Simulation summary

Q: What does PBEsol give for GeSi7 (space group Pmm2) (at 3 GPa)?
A: The average volume per atom is 19.7 Å³ per atom.

Q: What does r2SCAN give for tetragonal SnBi (space group I-4m2) (+3.6% biaxial strain in (100), no Poisson relaxation)?
A: The lowest Γ-point phonon frequency excluding acoustic modes (imaginary reported as negative) is 40.91 cm⁻¹.

Q: What does AM05 give for rhombohedral Sc3InN4 (space group R-3m) (+1.5% uniaxial strain parallel to [1-100])?
A: The average volume per atom is 11.6 Å³ per atom.

Q: What does PBEsol give for orthorhombic SrSi2 (space group Pnma)?
A: The formation energy from the elements is -0.36 eV/atom.
Experiment gives SrSi2 (I41/amd) a formation enthalpy of -0.4177 eV/atom (298 K, Knudsen effusion mass spectrometry and weight loss).

Task: estimate the CHGNet 0.3.0+D3(BJ) (machine-learned potential) result for SrCaTi2O6 (space group Cmcm) (-1% biaxial strain in the (001) plane).
Answer: average volume per atom 11.5 Å³ per atom

Q: What does PBEsol give for cubic MoSTe (space group F-43m)?
A: The mean density of states in a window of roughly ±0.4 eV centred on EF is 0.654 states/eV per atom.

Q: What does PBE give for monoclinic CsH2AsO4 (space group P2_1/m)?
A: The average volume per atom is 16.8 Å³ per atom.
Experiment gives CsH2AsO4 (Fdd2) a volume of 15.72 Å³/atom (diffraction).

Task: estimate the MS2 result for CuAl2-type CrSb2 ((110)-layered antiferromagnetic order).
Answer: mean density of states in a window of roughly ±0.4 eV centred on EF 0.551 states/eV per atom and maximum site-projected spin moment 3.004 μB
In experiments on CrSb2 (orthorhombic marcasite, Pnnm), the ordered moment is 1.9 μB (for Cr, neutron diffraction).

Task: estimate the PBEsol result for TaNbP2 (space group Imm2).
Answer: lowest Γ-point phonon frequency excluding acoustic modes (imaginary reported as negative) 163.2 cm⁻¹

Q: What does r2SCAN give for rhombohedral HfMoCSi (space group R3m) (in the NbMoCSi lattice)?
A: The mean density of states in a window of roughly ±0.2 eV centred on EF is 0.490 states/eV per atom and the ⟨vF⟩ is 3.865 10⁵ m/s.

Q: What does r²SCAN+rVV10 give for Zr2TiN3 (space group C2/m) (remark: doubtful: it includes the strain energy of another functional's geometry)?
A: The E − E(P21/m ordering) is -3.584 meV per atom.

Q: What does AM05 give for tetragonal MnFe2Ni9 (space group P4/mmm)?
A: The mean density of states in a window of roughly ±0.4 eV centred on EF is 0.886 states/eV per atom, the spin polarization near the Fermi level is -38.71 % and the maximum site-projected spin moment is 3.273 μB.

Task: estimate the r2SCAN result for monoclinic YLaSi2O7 (space group C2) (remark: doubtful).
Answer: harmonic mean of the directional hole effective masses 2.418 m_0

Task: estimate the PBEsol result for Si2GeO6 (space group C222) (-1.2% biaxial strain in the (100) plane).
Answer: strain energy 2.278 meV per atom and mean biaxial stress (tension positive) -1.901 GPa

Q: What does GLLB-SC give for rhombohedral Li2TaNbO6 (space group R3) (-3% uniaxial strain parallel to [0001])?
A: The computed bandgap is 6.11 eV.

Task: estimate the rev-vdW-DF2 result for 1T-SnSSe.
Answer: computed lowest direct band-gap energy E_dir 0.693 eV

Task: estimate the PBEsol result for rhombohedral Fe2PtNi2 (space group R-3m) (in the Fe2CoNi2 lattice).
Answer: net magnetization 1.29 μB/atom

Task: estimate the GFN1-xTB (tight binding) result for rhombohedral Ge2Si3 (space group R3m) (+3% biaxial strain in (0001), no Poisson relaxation).
Answer: effective mass of electrons 0.34 m_0

Q: What does HSE06@PBE give for antifluorite Be2C?
A: The computed bandgap is 1.91 eV.

Q: What does PBE give for cubic NbWMo2 (space group Fm-3m)?
A: The formation energy from the elements is -0.11 eV/atom.

Q: What does LDA give for trigonal W4SSe7 (space group P3m1) (-3% uniaxial strain parallel to [11-20])?
A: The computed lowest direct band-gap energy E_dir is 1.350 eV.

Task: estimate the rev-vdW-DF2 result for trigonal AlBN2 (space group P-3m1).
Answer: a-axis length 2.880 angstrom, lattice constant c 13.84 angstrom, mass per unit volume 2.199 g cm⁻³ and mean nearest-neighbor separation 1.663 angstrom

Task: estimate the r2SCAN result for tetragonal CdZnS2 (space group P-4m2) (in the CdZnSe2 lattice).
Answer: harmonic mean of the directional hole effective masses 0.361 m_0

Q: What does MACE-MPA-0 (machine-learned potential) give for tetragonal ScTaO4 (space group P-4m2)?
A: The average volume per atom is 10.8 Å³ per atom.